[r2SCAN meta-GGA] Ti2NbO6 in P42/mnm: bulk modulus = 227 GPa
[r²SCAN+rVV10] rhombohedral Y3N2 in R-3m: bulk modulus = 103 GPa
[r²SCAN+rVV10] Ti3SiN in Cmcm: bulk modulus = 192 GPa
[r2SCAN meta-GGA] orthorhombic AlNi9La2 in Cmmm: bulk modulus = 141 GPa [expt.: AlNi9La2 (alloy, P6/mmm): bulk modulus 131.2 GPa (0 K, resonant ultrasound)]
[r2SCAN meta-GGA] LuPt2Si in Pnma: bulk modulus = 170 GPa
[r2SCAN meta-GGA] orthorhombic AlZnCsF6 in Pnma: bulk modulus = 51 GPa
[r2SCAN meta-GGA] tetragonal SnCd2Pm in P4/mmm: bulk modulus = 62 GPa
[r²SCAN+U] monoclinic TiAlFeO5 in Cm: bulk modulus = 189 GPa
[r2SCAN meta-GGA] cubic Co2FeMn in Fm-3m: bulk modulus = 203 GPa
[r2SCAN meta-GGA] triclinic WAl24Ga7N32 in P1: bulk modulus = 206 GPa
[GGA-PBEsol] HfPtSi in Pnma: bulk modulus = 208 GPa
[r²SCAN+rVV10] Y2GaSi in P21/m: bulk modulus = 84 GPa
[r²SCAN+U] orthorhombic Mo2O8P in P212121: bulk modulus = 65 GPa
[r²SCAN+rVV10] CdZn2Te3 in Cc: bulk modulus = 49 GPa
[r²SCAN+rVV10] double perovskite CaBa2TeO6: bulk modulus = 122 GPa
[r2SCAN meta-GGA] olivine NiLiAsO4: bulk modulus = 103 GPa